First-principles data

Within r2SCAN, Ti2NiAl3 (R-3m) (remark: doubtful: a missing or small moment may come from starting with too little spin, or none; without LO-TO splitting) is found to have a highest zone-center phonon of 546 cm-1.
LiInO2 (R-3m, #166) was studied in PBEsol, where its shear modulus (Hill average) equals 47.28 GPa, its Young's modulus (Hill average) equals 122.8 GPa, its elastic constant C11 equals 239.8 GPa, its elastic constant C12 equals 83.72 GPa and its elastic constant C13 equals 42.48 GPa.
Within r2SCAN, Mo3Ru2Cu (P4/mmm, #123) is found to have a formation energy of 0.16 eV/atom.
Within LDA, GaS (R-3m, #166) (-1% axial strain in the [11-20] direction) is found to have a calculated smallest direct gap of 1.681 eV. Experimentally, GaS (3-layer polytype, R-3m) has a band gap of 2.55 eV (film, room-temperature photoluminescence).
Within HISS+SOC, SrYZn (P4/nmm, #129) is found to have a calculated band gap of 0.00 eV.
CdGa3 (P4/mmm) was studied in LDA, where its formation energy equals 0.06 eV/atom.
Cu2CdSnTe4 (I-42m, #121) (-0.8% axial strain in the [001] direction) was studied in LDA, where its energy relative to the unstrained cell equals 0.239 meV/atom and its uniaxial stress, positive in tension equals -0.304 GPa.
Within HSE06, Lu2ScInO (P4/mmm, #123) is found to have a volume of 19.4 Å³/atom.
TiNb2Al9 (Fmmm) was studied in PBEsol (remark: without LO-TO splitting), where its highest zone-center phonon equals 381 cm-1.
BaCu4As2 (Cmmm, #65) (at 20 GPa) was studied in OFR2, where its calculated band gap equals 0.00 eV.
Within HSE06, TlInSe2O6F2 (Pm) (remark: doubtful: the cell and its end members may not have kept one structure) is found to have an energy of mixing from InSeO3F and TlSeO3F in the P21/m structure of 6.539 meV/atom.
hexagonal Na3Sb (at 2 GPa) was studied in EV93, where its calculated band gap equals 1.03 eV. As measured, Na3Sb (hexagonal, P63/mmc) has a band gap of 1.1 eV (n-type photocathode).